When Mn$_{5}$Al (P4/mmm, tetragonal) is calculated with PET-OMat-S (machine-learned potential), the elastic constant C44 is 123.4 GPa, the Poisson's ratio (Hill average) is 0.227, the longitudinal speed of sound in a polycrystal is 5.910 km/s, the transverse speed of sound in a polycrystal is 3.512 km/s and the elastic Debye temperature is 510.1 K.
When MgHfRuCu (F$\bar{4}$3m, cubic) is calculated with rSCAN, the formation energy is -0.26 eV per atom.
We ran PBEsol on MgCd$_{4}$SeTe$_{4}$ (Imm2, orthorhombic) (remark: without LO-TO splitting) and found that its highest zone-center phonon frequency is 264 cm⁻¹.
We ran PBEsol on MnInCd (Pmmm, orthorhombic) (using the MnInAl cell parameters) and found that its mean distance to the nearest neighbour is 2.604 Å and its mean distance from the Cd site to its 6 nearest neighbours is 2.655 Å.
When AuAgF$_{6}$ (P312, trigonal) is calculated with r2SCAN-L, the volume is 14.5 Å³ per atom.
We ran r2SCAN on Sr$_{3}$HfTi$_{2}$Pt$_{6}$ (Cmmm, orthorhombic) and found that its mean distance from Ti to its 8 nearest neighbours is 2.715 Å.
We ran r2SCAN+SOC on CrN (P$\bar{6}$2m, hexagonal) and found that its density of states within about 0.2 eV of the Fermi level is 0.418 states/eV per atom, its largest spin moment on one atom is 1.485 μB and its largest orbital moment on one atom, in size is 0.019 μB. In the lab, CrN (NaCl type) shows an ordered moment of 2.4 μB (for Cr, low temperature, neutron diffraction).
When 3R-MoTe$_{2}$ (R3m, rhombohedral) (pressurized to 6 GPa) is calculated with HSE06, the calculated smallest direct gap is 1.651 eV. Measurements on MoTe2 (P63/mmc) at ambient pressure find a smallest direct gap of 1.03 eV (room-temperature photoluminescence).
We ran LDA on WMo$_{2}$ (Cmmm, orthorhombic) and found that its density of states within about 0.2 eV of the Fermi level is 0.568 states/eV per atom.
We ran PET-OMAD-S+D3(BJ) (machine-learned potential) on NiAs-type BaO (+2% (10$\bar{1}$0) biaxial strain) and found that its energy relative to the unstrained cell is 6.021 meV/atom and its mean in-plane stress, positive in tension is 2.396 GPa.
When Nb$_{2}$PtNi (P4/mmm, tetragonal) is calculated with r2SCAN, the resistivity times mean free path, ρλ (along c) is 8.060 10⁻¹⁶ Ω m².
When GaIn$_{3}$PAs$_{3}$ (Cm, monoclinic) is calculated with r2SCAN, the formation energy is -0.39 eV per atom.
When P$_{2}$Se$_{5}$ (Fdd2, orthorhombic) is calculated with PBEsol, the density is 3.581 g/cm³, the mean distance to the nearest neighbour is 2.307 Å, the lattice constant a is 11.35 Å, the lattice constant b is 22.99 Å, the lattice constant c is 6.496 Å and the mean distance from the Se site to its 2 nearest neighbours is 2.330 Å.
We ran HSE06 on Ga$_{3}$AlPAs$_{3}$ (Pmm2, orthorhombic) and found that its calculated band gap is 1.90 eV.
When NaGeCl$_{3}$ (R3c, rhombohedral) (+2.25% (0001) biaxial strain) is calculated with HSE06, the calculated band gap is 4.95 eV.
We ran HSE12s on Ag2ZnGeSe4 (I-42m) and found that its calculated smallest direct gap is 0.981 eV.
When Co2N (Pnnm) (+5.4% shear strain between [010] and [100]) is calculated with HISS (remark: doubtful: it relaxed to a cell whose proportions differ from the given one's by over 8%), the lowest optical phonon at the zone centre (negative if imaginary) is -922.4 cm⁻¹.
We ran r2SCAN on VMoF$_{6}$ (R$\bar{3}$, rhombohedral) (uniaxial [11$\bar{2}$0] strain of +0.75%) and found that its net magnetic moment is 0.62 μB per atom.
We ran HSE06 on TiAl3-type Pd$_{3}$In (I4/mmm, tetragonal) (remark: doubtful: it includes the strain energy of another functional's geometry) and found that its formation energy is -0.64 eV per atom.
We ran r2SCAN on Ag$_{2}$CuGeS$_{4}$ (I$\bar{4}$, tetragonal) and found that its resistivity at 300 K is 103.1 μΩ cm.
We ran PBEsol+D3(BJ)-ATM on RbK2P (No. 225) and found that its volume is 28.8 Å³ per atom.
When Mg$_{3}$Zn$_{2}$Se$_{5}$ (I$\bar{4}$m2, tetragonal) is calculated with PBEsol, the lowest optical phonon at the zone centre (negative if imaginary) is 31.36 cm⁻¹, the mean electronic relative permittivity is 5.671 and the long-wavelength refractive index (mean over directions) is 2.381.
We ran PBEsol on Ni$_{2}$AuGa (Fm$\bar{3}$m, cubic) (remark: doubtful: the cell is unstable against strain in DFT) and found that its elastic constant C11 is 174.2 GPa, its elastic constant C12 is 194.7 GPa and its elastic constant C44 is 42.01 GPa.
When VMoS$_{4}$ (Pm, monoclinic) is calculated with optB88-vdW, the density of states within about 0.2 eV of the Fermi level is 0.558 states/eV per atom.